Calculated properties

formula, space group, experiment, theory, result
MgSnN₂, "Pna2₁, orthorhombic", "MgSnN2 (alloy, Fm-3m): band gap 2.3 eV", DFT-HSE06, calculated least direct gap 2.27 eV
FeCr3Te6, P-31c, -, DFT-r2SCAN, largest atomic moment 3.25 μB; magnetisation 0.57 T; size of the spin polarisation at Fermi level 29 %; lead of parallel spins over the best other order 13 meV per magnetic atom
MgRu₂Te₅, "Cmc2₁, orthorhombic", -, r2SCAN+rVV10, density 7.62 g/cm³; energy above competing phases 57 meV/atom; cohesive energy 3.98 eV/atom; states at Fermi level 0.04 per eV per atom
In₄SnSb₂Se, "I4̄2m, tetragonal", -, r2SCAN+rVV10, formation energy -0.24 eV/atom
NaCaCuCl₄, "Pnma, orthorhombic", -, DFT-r2SCAN, density 2.58 g/cm³; cohesive energy 3.68 eV/atom
YCuNiS₄, "P3m1, trigonal", -, r2SCAN+rVV10, density 4.28 g/cm³; cohesive energy 4.67 eV/atom
Mn₂Pt₃S₆, "R3̄m, rhombohedral", -, DFT-r2SCAN, largest atomic moment 3.99 μB; magnetisation 0.39 T; size of the spin polarisation at Fermi level 90 %; lead of parallel spins over the best other order 118 meV per magnetic atom
RuNF2, C2/c, -, r2SCAN+rVV10, volume 12.0 Å³/atom